Calculated properties

r2SCAN predicts that In2CrS4 in Imma has an atomic volume of 21.8 Å3/atom.
r2SCAN predicts that tetragonal SrLi2Cl4 in I-4 has an atomic volume of 23.2 Å3/atom.
r2SCAN gives monoclinic Mg4Na3KF12 in Pm an atomic volume of 11.6 Å3/atom.
PBEsol gives orthorhombic BiInTi6 in Amm2 an atomic volume of 17.8 Å3/atom.
r2SCAN predicts that TiW3N4 in Pm-3m has an atomic volume of 10.0 Å3/atom.
r2SCAN gives hexagonal Ti2SbP in P63/mmc an atomic volume of 18.0 Å3/atom.
r2SCAN predicts that tetragonal SrGe3 in I4/mmm has an atomic volume of 22.8 Å3/atom.
r2SCAN gives orthorhombic NpSmO4 in Fddd an atomic volume of 13.4 Å3/atom.
r²SCAN+D4 gives triclinic P4O7Se in P-1 an atomic volume of 15.8 Å3/atom.
r2SCAN predicts that orthorhombic GaAu in Pnma has an atomic volume of 17.7 Å3/atom. When GaAu (Pnma) is measured, the volume is 17.14 Å³/atom (diffraction).
r2SCAN predicts that monoclinic calcium metavanadate in C2/m has an atomic volume of 14.2 Å3/atom.
r2SCAN predicts that tetragonal Nb5Sr2O9 in P4/mmm has an atomic volume of 13.0 Å3/atom. Experiment gives Nb5Sr2O9 (P4/mmm) a volume of 12.90 Å³/atom (293 K, diffraction).